DFT results

formula	symmetry	functional	result	expt.
Ni3Cr2F12	R-3, #148	DFT-PBE	calculated band gap 0.61 eV	-
α-UO3	P-3m1, #164	r2SCAN+U	volume 12.8 Å³ per atom	UO3 (Pm-3m): volume 18.06 Å³/atom (diffraction)
KAuCl3	C2/m, #12	HSEsol	calculated least direct gap 2.03 eV; calculated band gap with spin-orbit coupling 1.87 eV; density 4.02 g/cm³; energy above competing phases 4 meV/atom	-
La6CoSi3	Immm, #71	DFT-r2SCAN	largest atomic moment 0.86 μB; magnetisation 0.00 T; size of the spin polarisation at Fermi level 0.0 %; lead of parallel spins over the best other order -10 meV per magnetic atom	-
InPO3	P-43m, #215	DFT-PBE	calculated band gap 2.96 eV	-
CaAl2Se4	Fd-3m, #227	DFT-r2SCAN	net magnetic moment 0.00 μB per atom	-
Rb2KBF6	Fm-3m	DFT-r2SCAN	centre of the filled Rb p states -7.39 eV; height of the F p band's lower edge above the Rb p band's upper edge 2.63 eV	-
BaCdSi2O6	C2/c, #15	DFT-r2SCAN	energy above competing phases 21 meV/atom	-
LaRu2As2	I4/mmm, #139	r2SCAN+rVV10	net magnetic moment 0.00 μB per atom	-
(ClO2)OsF6	Pmmn, #59	r2SCAN+rVV10	net magnetic moment 0.00 μB per atom	-
K3Lu(O2)3	Cm, #8	DFT-HSE06	calculated band gap 4.55 eV	-
TlVF6	R-3, #148	DFT-HSE06	calculated least direct gap 3.08 eV	-